Computed values

GLLB-SC gives NaNO2 (Imm2) (+0.5% biaxial strain in the (010) plane) a mean electron mass of 2.42 electron masses.
PBE predicts that B2 TiOs (Pm-3m) has an energy of formation of -0.71 eV per atom.
PBE+D3 gives rocksalt MgSe (Fm-3m) a volume of 20.4 Å³ per atom.
PET-OMAD-S (machine-learned potential) gives cubic S3SeZn4 (P-43m) a shear modulus (Hill average) of 32.14 GPa, a Young's modulus (Hill average) of 83.89 GPa, a highest zone-centre vibration of the computed cell of 308.4 cm⁻¹, an energy of mixing from ZnSe and ZnS in the F-43m structure of 6.939 meV/atom, a Poisson's ratio (Hill average) of 0.305 and a longitudinal speed of sound in a polycrystal of 5.025 km/s.
PET-OMat-S+D3(BJ) (machine-learned potential) predicts that half-Heusler CdLiP has a lowest optical phonon at the zone centre (negative if imaginary) of 219.9 cm⁻¹, a mean lattice thermal conductivity at 300 K of 6.302 W/(m K) and a mean lattice thermal conductivity at 300 K with a single isotope of each element of 6.542 W/(m K).
r2SCAN predicts that AsAlNSb (R3m) (on the lattice of InAlNSb) has a resistivity times mean free path, ρλ (along c) of 14.17 10⁻¹⁶ Ω m².
PBEsol gives KNaF2 (P4/mmm) a shear modulus (Hill average) of 21.98 GPa, a Young's modulus (Hill average) of 55.46 GPa, a highest zone-centre vibration of the computed cell of 292.4 cm⁻¹, an energy of mixing from NaF and KF in the Fm-3m structure of 69.08 meV/atom, a Poisson's ratio (Hill average) of 0.261 and a longitudinal speed of sound in a polycrystal of 5.127 km/s.
Measurements on BeTe (zinc blende, F-43m) at ambient pressure find a band gap of 2.8 eV (300 K, indirect, optical reflection). PBEsol gives B3 BeTe (at 4 GPa) a computed band gap of 1.67 eV.
In experiments on BP (F-43m) at ambient pressure, the C44 is 160 GPa (293 K), the Poisson's ratio is 0.15 (polycrystal, derived from nanoindentation modulus and X-ray bulk modulus) and the Debye temperature is 985 K. PBE gives zincblende BP (at 5 GPa) an elastic constant C44 of 194.7 GPa, a Poisson's ratio (Hill average) of 0.143, a longitudinal speed of sound in a polycrystal of 11.55 km/s, a transverse speed of sound in a polycrystal of 7.455 km/s and an elastic Debye temperature of 1082 K.
r2SCAN gives W2CSi (Pmm2) an energy of formation of 0.13 eV per atom.
In experiments on SeZn (P63mc), the volume is 22.39 Å³/atom (diffraction). PW91 predicts that wurtzite SeZn has a volume of 23.4 Å³ per atom.
LDA predicts that rhombohedral CNNaO (R3m) has a computed smallest direct gap of 4.428 eV.
PBE gives NiRhAl2 (P4/mmm) an energy of formation of -0.84 eV per atom.
PBEsol predicts that Nb2Hf2C3 (I4/mmm) has a volume of 13.1 Å³ per atom.
PBEsol gives half-Heusler BiPdY a shear modulus (Hill average) of 41.74 GPa, a Young's modulus (Hill average) of 108.1 GPa, an elastic constant C11 of 141.6 GPa, an elastic constant C12 of 61.27 GPa, an elastic constant C44 of 42.83 GPa and a Poisson's ratio (Hill average) of 0.295.
r2SCAN gives Zr (Fm-3m) a density of states within about 0.2 eV of the Fermi level of 1.409 states/eV per atom, a mean Fermi velocity of 5.004 10⁵ m/s, a Drude plasma energy (mean over directions) of 6.522 eV and a resistivity times mean free path, ρλ (mean over directions) of 6.188 10⁻¹⁶ Ω m².
PBEsol gives monoclinic CuNaO2 (C2/m) a lowest optical phonon at the zone centre (negative if imaginary) of 149.6 cm⁻¹, a mean lattice thermal conductivity at 300 K of 16.51 W/(m K) and a mean lattice thermal conductivity at 300 K with a single isotope of each element of 16.65 W/(m K).
PBEsol predicts that wurtzite MgTe (P63mc) has a mean electron mass of 0.17 electron masses.
In experiments on AlLaO3 (R-3c) at ambient pressure, the band gap is 5.6 eV (single crystal, optical measurement). BLYP gives rhombohedral AlLaO3 (at 6 GPa) a computed band gap of 3.98 eV.
PBEsol gives Al (-1.5% biaxial strain in the (001) plane) (remark: doubtful: the k-mesh, or the interpolation on it, may be too coarse) an energy relative to the unstrained cell of 4.551 meV/atom and a mean in-plane stress, positive in tension of -2.163 GPa.
PBEsol predicts that trigonal AgAlCu (P3m1) has a volume of 14.5 Å³ per atom.
PBE0@PBE gives trigonal Mg2Sb2Sr (P-3m1) (on the lattice of SrMg2Bi2) a computed band gap of 2.12 eV.
LDA gives CsCl-type AlIr a longitudinal speed of sound in a polycrystal of 5.363 km/s, a transverse speed of sound in a polycrystal of 2.722 km/s and an elastic Debye temperature of 384.4 K.
PET-OMAD-S (machine-learned potential) predicts that NTi (+1.6% uniaxial strain along [111]) (remark: without LO-TO splitting) has a top optical phonon of 528 cm⁻¹.
PBEsol gives rhombohedral AlAs2B (R3m) (+0.8% biaxial strain in the (0001) plane) an elastic constant C33 of 220.9 GPa, an elastic constant C44 of 51.64 GPa, an energy relative to the unstrained cell of 1.329 meV/atom, a mean in-plane stress, positive in tension of 1.486 GPa, a Poisson's ratio (Hill average) of 0.223 and a longitudinal speed of sound in a polycrystal of 6.227 km/s.
Measurements on CZr (Fm-3m) at ambient pressure find a shear modulus of 166 GPa (isotropic average) and a Young's modulus of 390 GPa (293 K). Measurements on CZr (cubic, Fm-3m) at ambient pressure find a C12 of 98.7 GPa (single crystal, 298 K). Measurements on CZr (rock salt, Fm-3m) at ambient pressure find a C11 of 472 GPa (single crystal). PBE gives cubic CZr (at 6 GPa) a density of states within about 0.2 eV of the Fermi level of 0.151 states/eV per atom, a mean Fermi velocity of 5.641 10⁵ m/s, a shear modulus (Hill average) of 173.8 GPa, a Young's modulus (Hill average) of 422.3 GPa, an elastic constant C11 of 515.0 GPa and an elastic constant C12 of 113.0 GPa.
PBE predicts that L12 Pt3In (Pm-3m) has an energy of formation of -0.34 eV per atom.
PBE0 predicts that Ga2AlAs3 (I-4m2) has a computed smallest direct gap of 2.324 eV.
PBEsol gives B2 AuLu an elastic constant C44 of 48.30 GPa, a Poisson's ratio (Hill average) of 0.335, a longitudinal speed of sound in a polycrystal of 3.326 km/s, a transverse speed of sound in a polycrystal of 1.657 km/s and an elastic Debye temperature of 200.7 K.
PBE predicts that hexagonal AlNTi2 (P63/mmc) (+0.5% biaxial strain in the (0001) plane) has a volume of 13.3 Å³ per atom.
Experimentally, Cu0.5Ni0.5 (alloy, Fm-3m) has a Young's modulus of 200 GPa (film, homogeneous annealed foil, (111) texture, in-plane, microtensile test). PBEsol predicts that L10 CuNi has a mean Fermi velocity of 2.961 10⁵ m/s, a shear modulus (Hill average) of 74.27 GPa, a Young's modulus (Hill average) of 198.8 GPa, an elastic constant C11 of 333.9 GPa, an elastic constant C12 of 107.3 GPa and an elastic constant C13 of 175.1 GPa.
PBEsol gives AgPt (P4/mmm) a transverse speed of sound in a polycrystal of 1.768 km/s and an elastic Debye temperature of 237.3 K.